DFT results

crystal	symmetry	system	method	remark	computed band gap [eV]	experiment
GaN	#194	-	DFT (r2SCAN)	-	1.5	GaN (phase not stated): band gap 3.4 eV (direct, approximate)
SiGe	#62	uniaxial ε_[010] = +3%, ε⊥ = 0	mBJ	-	0.7	Si0.5Ge0.5 (alloy, amorphous): optical gap 1.45 eV (film, hydrogenated a-Si,Ge:H, about 50 at.% Ge, glow discharge, Tauc plot)
GaAlO3	#8	ε_biax = -0.75% in the (100) plane	DFT-PBEsol	-	3.1	GaAlO3 (alloy, R-3c): band gap 6.45 eV (film, XPS energy-loss onset)
wurtzite SiC	-	initially wurtzite	DFT-PBEsol	-	2.2	band gap 3.2 eV (2H)
Cs2ZrI6	Fm-3m	-1.6% biaxial strain in the (001) plane	GLLB-SC	-	2.9	-
SnGeSi6	Cm	Cm order with 50% unlike pairs	r2SCAN0	-	1.6	-
CuBiSe2	Pmmn	+2.4% biaxial strain in the (010) plane	PBE+D3(BJ)	-	0.0	-
HfZr2TiO8	#8	-3.6% strain applied along the [100] axis	mBJ	-	3.7	-
ZrHfSiO6	#3	-	hybrid DFT (HSE06)	-	6.3	-
BaLaGaO4	I4mm	+3% uniaxial strain along [001], other dimensions held	DFT-PBE	doubtful	2.8	-
In2GeSiO7	Cm	+2.4% biaxial strain in the (010) plane	DFT-PBE	-	2.0	-
Hg2ZnTe3	#5	(001) plane strained biaxially by +2%, remaining dimensions unchanged	GW (G0W0@PBE)	-	1.3	-
In2AlP2As	#44	constrained to the In2GaP2As lattice	WC	-	0.9	-
W2HfSnS8	#12	-	DFT (r2SCAN)	-	0.0	-
Li2TaNbO6	#148	(0001) plane strained biaxially by +1.6%, remaining dimensions unchanged	HSE06@PBE	-	4.7	-
NaPt2S3	#166	-	HSE06@PBE	-	1.9	-